Computed values

compound, symmetry, system, functional, remark, result, expt.
Ba3CdP2O, P4/mmm, -, PBEsol+U, -, atomic volume 31.3 Å³/atom, -
TiSiC2, P-4m2, -, DFT-r2SCAN, -, atomic volume 11.7 Å³/atom, -
Cr4VN5, R-3m, -, PET-OMat-S (machine-learned potential), -, formation energy from the elements -0.56 eV per atom, -
Ge2SSe, -, 2D slab, DFT-PBE, -, reciprocal of the direction-averaged inverse hole effective mass 0.164 m_e, -
lead(II) carbonate, R3m, -, DFT-PBE, -, atomic volume 13.9 Å³/atom, PbCO3 (Pnma): volume 13.50 Å³/atom (diffraction)
WSn3S8, R-3m, -1.6% biaxial strain in the (0001) plane, DFT-PBE, -, atomic volume 23.6 Å³/atom, -
Cd4SSe2Te, Pm, +1% biaxial strain in the (001) plane, PET-MAD-S 1.6 (machine-learned potential), -, atomic volume 29.7 Å³/atom, -
WSeTe, -, sheet, DFT (LDA), -, theoretical lowest direct band-gap energy E_dir 1.336 eV, -
In5NP4, R3m, -, DFT-PBE, -, crystal density 4.866 g cm⁻³; average nearest-neighbor distance 2.459 Å; cell length a 4.094 Å; lattice parameter c 50.22 Å; mean distance between the In site and its first-shell neighbors 2.506 Å, -
FeCoO2, P3m1, -, DFT-PBE, -, magnetic moment per atom 1.73 Bohr magnetons per atom, -
Al2GeO5, Pnma, -, MACE-MPA-0+D3(BJ) (machine-learned potential), -, formation energy from the elements -2.72 eV per atom, -
Sr3Ti2SnO9, P4/mmm, +4.5% biaxial strain in the (001) plane, rigid-ion Morse (force field), -, strain energy 38.80 meV/atom; mean in-plane normal stress in the tension-positive convention 10.16 GPa, -
hafnium(IV) silicate, Cmmm, -, GW (G0W0 from LDA), -, theoretical bandgap 3.97 eV, HfSiO4 (amorphous): band gap 6.0 eV
wurtzite indium monophosphide, P6_3mc, external pressure of 3 GPa, DFT-PBE, -, atomic volume 25.2 Å³/atom, InP (F-43m) at ambient pressure: volume 25.41 Å³/atom (diffraction)
HfNb3O8, C2/m, -, DFT (LDA), -, formation energy from the elements -3.28 eV per atom, -
Ir2TlPb2, P-3m1, -, PET-OMat-S (machine-learned potential), -, min. optical phonon freq. at Γ (imag. as negative) 47.13 1/cm, -
WMo3C4, P6_3/mmc, biaxially strained by +2.4% in the (0001) plane, DFT-r2SCAN, -, cell length a 5.973 Å; lattice parameter c 5.632 Å; crystal density 9.919 g cm⁻³; average nearest-neighbor distance 2.222 Å; minimum distance from W to its nearest neighbors 2.217 Å; d_max from W to its first coordination shell 2.217 Å, -
cubic Rb3Bi, -, [110] axis strained uniaxially by -0.8%, DFT-PBEsol, doubtful: the gap is so narrow that the bands may be crossed or inverted, theoretical bandgap 0.06 eV, -
BaBrI, F-43m, at 8 GPa, DFT-PBEsol, -, min. optical phonon freq. at Γ (imag. as negative) 123.9 1/cm, -
InGaPAs, Pmm2, -, PW91, doubtful: the gap is so narrow that the bands may be crossed or inverted, theoretical bandgap 0.07 eV, -
LuSBr, Pmmn, -, rev-vdW-DF2, -, formation energy from the elements -2.21 eV per atom, -
antiperovskite Ca3SnO, Pm-3m, -, DFT-HSE06, -, theoretical bandgap 0.35 eV, -
HgCdSTe, P3m1, "uniaxial ε_[11-20] = +1.5%, ε⊥ = 0", PET-OMAD-S (machine-learned potential), -, strain energy 1.348 meV/atom; uniaxial stress (tension positive) 0.964 GPa, -
alpha-gallium sesquioxide, -, external pressure of 6 GPa, DFT-PBE, -, cell length a 5.013 Å; lattice parameter c 13.46 Å; crystal density 6.375 g cm⁻³; average nearest-neighbor distance 1.933 Å; minimum distance from Ga to its nearest neighbors 1.933 Å; d_max from Ga to its first coordination shell 2.084 Å, "Ga2O3 (alpha, R-3c) at ambient pressure: density 6.44 g/cm³; Ga2O3 (α (corundum type), R-3c) at ambient pressure: a = 4.979, c = 13.429 Å (297 K, X-ray diffraction)"
BaPbN2C2S2Cl2, Pm, [010] axis strained uniaxially by -0.8%, DFT-PBEsol, doubtful, reciprocal of the direction-averaged inverse hole effective mass 0.955 m_e, -
Sn2LaTaO6, Pmm2, -, SevenNet-0 (machine-learned potential), -, atomic volume 17.6 Å³/atom, -
GeSiC2, P3m1, biaxially strained by +1.2% in the (11-20) plane, MACE-MPA-0 (machine-learned potential), without LO-TO splitting, ω_max(Γ) 735 1/cm, -
SnSi4C5, R3m, -, PET-OMat-S (machine-learned potential), -, formation energy from the elements 0.05 eV per atom, -
TiRhPdSn, F-43m, external pressure of 15 GPa, DFT-PBE, -, atomic volume 15.3 Å³/atom, -
aluminium antimonide, F-43m, -, DFT-PBEsol, -, theoretical lowest direct band-gap energy E_dir 1.286 eV, "smallest direct gap 2.22 eV (300 K, optical)"
bismuth orthotantalate, Cmc2_1, -, DFT-PBE, -, reciprocal of the direction-averaged inverse hole effective mass 1.445 m_e, -
WMoO6, P21/m, "+1.5% biaxial strain in the (001) plane, other dimensions held", rev-vdW-DF2, -, average nearest-neighbor distance 1.791 Å; minimum distance from O to its nearest neighbors 1.684 Å; d_max from O to its first coordination shell 2.096 Å, -